monoclinic Rb5Li6B11O22 (No. 5) (r2SCAN-optimized structure) was studied in QSGW with the vertex, where its computed bandgap energy equals 9.28 eV. B6P (R-3m) (on the r2SCAN structure) was studied in DD-RSH-CAM, where its computed bandgap energy equals 3.36 eV. Measurements on B6P (R-3m) find a band gap of 3.3 eV (300 K, indirect). Within vdW-DF3-opt2, dolomite CaMg(CO3)2 is found to have a computed bandgap energy of 5.07 eV. Within DD-r2SCANH with spin-orbit coupling, tetragonal CdMoTeO6 (No. 113) (cell and ions relaxed in r2SCAN+rVV10) is found to have a computed bandgap energy of 5.02 eV. In the lab, CdMoTeO6 (P-421m) shows a band gap of 3.59 eV (tetragonal). Within DFT-HSE06, orthorhombic VOCl (No. 59) (structure optimized with r2SCAN+rVV10+U) is found to have a computed bandgap energy of 3.03 eV. In the lab, it shows a band gap of 2.0 eV (orthorhombic layered oxyhalide (FeOCl type), optical absorption). Bi2I4O13 (P212121) (on the r2SCAN structure) was studied in TASK, where its computed bandgap energy equals 4.19 eV. rhombohedral CsIO3 (No. 160) (r2SCAN-optimized structure) was studied in DD-r2SCANH with spin-orbit coupling, where its computed bandgap energy equals 5.52 eV. When it is measured, the band gap is 4.2 eV (powder). Within QSGW, sillenite Bi12GeO20 (r2SCAN-optimized structure) is found to have a computed bandgap energy of 4.79 eV. Measurements on Bi12GeO20 (I23) find a band gap of 3.25 eV (photoconductivity). Within DFT-r2SCAN, spinel MnCr2S4 (No. 227) is found to have a computed bandgap energy of 1.45 eV. orthorhombic CaTaO2N (No. 26) was studied in HSE06, corrected for spin-orbit coupling, where its computed bandgap energy equals 2.71 eV. In the lab, CaTaO2N (alloy, Pnma) shows a band gap of 2.48 eV (diffuse reflectance). Within PBE+D3, rutile GeO2 (No. 136) is found to have a computed bandgap energy of 1.41 eV. In experiments on it, the band gap is 4.68 eV (rutile). orthorhombic Ca2Ge (r2SCAN-optimized structure) was studied in QSGW, where its computed bandgap energy equals 1.03 eV. Within PBE0, Ag5IO6 (R-3c) (on the r2SCAN structure) is found to have a computed bandgap energy of 1.80 eV. Experimentally, Ag5IO6 (R-3c) has a band gap of 1.4 eV (optical). LiCaAlF6 (P-31c) was studied in HSEsol, where its computed bandgap energy equals 10.20 eV. In the lab, it shows a band gap of 12.65 eV (single crystal, synchrotron VUV reflection and luminescence excitation spectra). Within HSEsol, monoclinic BaGa2Si2O8 (No. 15) is found to have a computed bandgap energy of 6.00 eV. Within B3LYP, monoclinic CoPS3 (No. 12) (remark: it relaxed far from the starting structure) is found to have a computed bandgap energy of 2.95 eV. KAg2PS4 (I-42m) was studied in HSE06+D3, where its computed bandgap energy equals 2.30 eV. When KAg2PS4 (I-42m) is measured, the optical gap is 2.92 eV (at an unstated temperature, from a Tauc plot). trigonal Zn3In2S6 (No. 156) was studied in vdW-DF2, where its computed bandgap energy equals 0.00 eV. In experiments on Zn3In2S6 (P3m1), the band gap is 2.8 eV (optical absorption). Within B3LYP, monoclinic Li2MoO3(TeO3) (No. 14) is found to have a computed bandgap energy of 4.68 eV. LiSrBO3 (P21/c) was studied in rVV10, where its computed bandgap energy equals 4.22 eV. As measured, LiSrBO3 (P21/c) has an optical gap of 5.81 eV (powder, Gd-doped phosphor study, sol-gel, diffuse reflectance). zinc-blende ZnS (F-43m) was studied in DFT-HSE06, where its computed bandgap energy equals 3.27 eV. Experimentally, ZnS (F-43m) has a band gap of 3.54 eV (β, 300 K). Tm2CdS4 thiospinel (r2SCAN-optimized structure) was studied in HLE17 (remark: 4f levels left out), where its computed bandgap energy equals 1.89 eV. Experiment gives it an optical gap of 2.4 eV (spinel, approximate, optical absorption). Within B3LYP, stannite-type Cu2ZnGeSe4 is found to have a computed bandgap energy of 0.91 eV. As measured, Cu2ZnGeSe4 (phase not stated) has a band gap of 1.63 eV (direct). Within B3LYP, orthorhombic BaTm2ZnO5 (No. 62) (remark: 4f levels left out) is found to have a computed bandgap energy of 5.11 eV.